Calculated properties

Within BEEF-vdW, the Hf(Nb) defect in defect pyrochlore KNbO3 (1 out of 8) (remark: doubtful: it includes the strain energy of another functional's geometry) is found to have a substitution energy E_sub of 0.08 eV.
Ta2MoSi2 (100) (P4/mbm) (thickness t = 9.8 Å) was studied in r2SCAN+SOC, where its work function Φ equals 4.50 eV.
Within MACE-MPA-0 (machine-learned potential), rutile TiO2 (P42/mnm) is found to have an arithmetic mean of the Voigt and Reuss shear moduli of 103.6 GPa, a Young's modulus E in the Hill approximation of 264.8 GPa, an elastic constant C11 of 248.1 GPa, an elastic constant C12 of 166.8 GPa, an elastic constant C13 of 139.0 GPa and an elastic constant C33 of 436.9 GPa. Measurements on it find a shear modulus of 115 GPa (rutile, isotropic average), a Young's modulus of 283 GPa (rutile, ceramic), a C11 of 270 GPa (rutile, single crystal), a C12 of 177 GPa, a C13 of 149 GPa (rutile, single crystal, 293 K) and a C33 of 483.95 GPa (rutile, single crystal, 298 K).
The neutral V(Al) defect (site 2 of 2) in BiFeAl2O6 (R3) (supercell of 40 atoms) was studied in HSE (remark: not the ground state), where its computed largest gap near EF equals 1.393 eV, its computed ε(lowest unoccupied) − ε(highest occupied) equals 0.122 eV, its total magnetic moment per cell equals 17 μB and its highest spin magnetic moment among all atomic sites equals 4.137 μB.
Within r²SCAN, Nb2TaMo (Fm-3m) is found to have a unit-cell edge length a of 6.517 Å, a crystallographic density Dx of 11.10 g/cm^3, a ⟨dNN⟩ of 2.822 Å and a mean interatomic distance between tantalum and its 8 nearest neighbouring atoms of 2.822 Å.
Ba4SrCaO6 (C2/m) was studied in SCAN+rVV10, where its V/N equals 19.1 Å3/atom.
Within GGA-PBEsol, orthorhombic ZnSnN2 (Pna21) is found to have a V/N of 13.3 Å3/atom.
Within PET-OMat-S (machine-learned potential), BeHgS2 (Pmn21) is found to have an arithmetic mean of the Voigt and Reuss shear moduli of 31.36 GPa, a Young's modulus E in the Hill approximation of 81.00 GPa, a highest Gamma-point phonon wavenumber of the calculated cell of 543.5 1/cm, a Poisson's ratio νH in the Hill approximation of 0.291, a longitudinal acoustic velocity (polycrystalline average) of 4.295 km s⁻¹ and a shear sound speed (polycrystalline) of 2.330 km s⁻¹.
Within r2SCAN+D3(BJ), In3GaTe2Se2 (Pm) is found to have a computed lowest direct bandgap of 0.619 eV.
Within r2SCAN+D4, a sheet of In3Ga3SeTe5 (Cm) (2 layers) (remark: doubtful) is found to have an ionization potential (IP) of 5.15 eV.
Within PET-OMat-S (machine-learned potential), Bi substituting for In in wurtzite InN (P63mc) (1 in 18) is found to have a substitution energy E_sub of 1.88 eV.
Within DD-r2SCANH, Sb substituting for As in Ga2AlPAs2 (Cm) (1 in 10) is found to have a computed largest gap near EF of 2.043 eV and a computed ε(lowest unoccupied) − ε(highest occupied) of 2.043 eV.
Within r2SCAN+D3(BJ), W3S4Te2 (Cm) is found to have a unit-cell edge length a of 13.31 Å, a lattice parameter b of 3.289 Å and a lattice parameter c of 10.11 Å.
The neutral Sn(i) defect in SnSiO3 (R-3) (30 atoms per supercell, pure elements as reference) was studied in GGA-PBEsol, where its ΔEf equals 2.16 eV.
ordered Ta0.5Nb0.5Fe3 (P4/mmm) was studied in SevenNet-0 (machine-learned potential), where its V/N equals 13.0 Å3/atom.
Within r2SCAN+D4, a neutral O interstitial in Mg2HgZn2Se5 (Cm) (30-atom cell, from the pure elements) is found to have a ΔEf of -0.54 eV.